crystal  space group  case  functional  remark  result  experiment
K2NiF4-type La₂NiO₄  -  -  r2SCAN linear response  -  magnon bandwidth from linear-response theory 183 meV; Curie-Weiss temperature from linear response -553 K; magnon velocity from linear response 75.9 km s⁻¹; T_N^MFA (linear response) 610 K  La2NiO4 (phase not stated): Curie-Weiss temperature = -500 K (approximate, from high-temperature Curie-Weiss region above 200 K)
CaGeF₆  Fm3̄m  -  r2SCAN0  -  calculated band gap 10.4 eV  -
α-iron sesquioxide  -  -  r2SCAN+U+rVV10  -  average volume per atom 10 Å^3/atom  volume = 10.06 Å³/atom (diffraction)
Gd₂CdSe₄  Fd3̄m  -  r²SCAN  -  calculated band gap 1.1 eV  -
LiNi₃O₄  Immm  -  r2SCAN+U  -  magnetic moment per atom 0.1 μB per atom  -
KB2H7  Iba2  -  r²SCAN  -  calculated smallest direct gap 7.13 eV  -
MnHfF6  Fm-3m  -  r2SCAN+U+rVV10  -  calculated band gap 5.0 eV  -
Li₄Mn₃O₈  R3̄m  -  r2SCAN+U  -  ρ_calc 3.85 g/cm^3  -
La2U3O12  P-3m1  -  the learned potential PET-OMATPES, at its own relaxed structure and not DFT's  -  V0 (MLIP-relaxed structure) 13.64 Å^3/atom; MLIP formation energy (MLIP-relaxed structures) -3.449 eV atom⁻¹; MLIP energy above competing phases (MLIP-relaxed structures) 42 meV/atom  -
LiMnIO6  R-3  -  r²SCAN  -  ρ_calc 4.47 g/cm^3; energy relative to competing phases 48 meV/atom; atomisation energy per atom 3.75 eV atom⁻¹  -
ZnAl2O4 spinel  Fd-3m  -  r²SCAN  -  average volume per atom 9 Å^3/atom  volume = 9.46 Å³/atom (diffraction)
LiGd₅Tl₂N₂  P4/mmm  -  r²SCAN  -  bulk modulus K 81 GPa  -
SrReO₃  Pm3̄m  -  r²SCAN  -  site magnetic moment (max.) 1.15 Bohr magnetons; volume magnetization μ0M 0.00 T; ferromagnetic stabilization energy relative to the lowest competing magnetic order -408 meV per magnetic atom  -
WMoNi₂Ir₂  Pmma  -  r²SCAN  -  G 123 GPa; Young's modulus (Y) 327 GPa  -
RbNbF6  R-3  -  DD-r2SCANH with spin-orbit coupling  -  DD-r2SCANH minimum direct gap minus fundamental gap 0.03 eV  -
Li₂NiFeO₄  P2/m  -  HSE06  -  calculated band gap 1.6 eV  -
LiMn3O2F3  C2  -  r2SCAN+U  -  ρ_calc 4.02 g/cm^3  -
CoMoN₂  P6₃/mmc  -  r²SCAN  -  magnetic moment per atom 0.0 μB per atom  -
Ta₅B₆  Cmmm  -  r²SCAN  -  average volume per atom 11 Å^3/atom  volume = 10.61 Å³/atom (diffraction)
KPd3Pb5  P6/mmm  -  r²SCAN  -  ΔHf -0.2 eV atom⁻¹  -
KPbLuF₆  Amm2  -  PBE  -  magnetic moment per atom 0.0 μB per atom  -
LiBiO2  C2/c  -  r²SCAN  -  ρ_calc 6.08 g/cm^3; energy relative to competing phases 55 meV/atom; atomisation energy per atom 3.93 eV atom⁻¹  -
ordered Mg₀.₂Zn₀.₈Te  I4̄  -  r²SCAN  -  electronic dielectric permittivity εel (r2SCAN meta-GGA) 7.15  -
Ce₃V₂N₆  I4/mmm  -  r²SCAN  -  magnetic moment per atom 0.0 μB per atom  -
LiCaFeF₆  P4₂nm  -  r²SCAN  the magnetic order is undecided  site magnetic moment (max.) 4.04 Bohr magnetons; volume magnetization μ0M 0.52 T; ferromagnetic stabilization energy relative to the lowest competing magnetic order 0.0 meV per magnetic atom  -
thallium tetrafluoroaluminate (TlAlF₄)  P4/mmm  -  r²SCAN  -  ρ_calc 6.08 g/cm^3; energy relative to competing phases 7 meV/atom; atomisation energy per atom 4.79 eV atom⁻¹  density = 6.09 g/cm³ (tetragonal)
t-zirconium oxide  -  -  DD-r2SCANH with spin-orbit coupling  -  calculated band gap 6.4 eV  band gap = 5.8 eV (tetragonal)
Ba₂NiIrO₆  Fm3̄m  double counting: following, kelvin: 600  PBEsol+DMFT at 600 K, paramagnetic  -  PM-state E_gap (DMFT) 0.0 eV; largest dynamically screened local magnetic moment along a single axis in the paramagnetic phase (DMFT) 1.8 Bohr magnetons; maximum instantaneous local moment along a single axis (DMFT) 1.87 Bohr magnetons  -
LiBaAs  P6₃/mmc  -  the RPA on formation and cohesion (on PBEsol's orbitals)  -  cohesive energy in the random-phase approximation 3.17 eV atom⁻¹  -
U₂Se₄S  P4₂/nmc  -  r²SCAN  -  ΔHf -1.4 eV atom⁻¹  -
PI₃·H₂O  Cm  -  r2SCAN+D4  -  ΔHf -0.4 eV atom⁻¹  -
cubic cesium lead tribromide  Pm3̄m  -  a fit to the RPA's screening (on r2SCAN's bands)  -  inverse screening length 1.07 Å⁻¹  -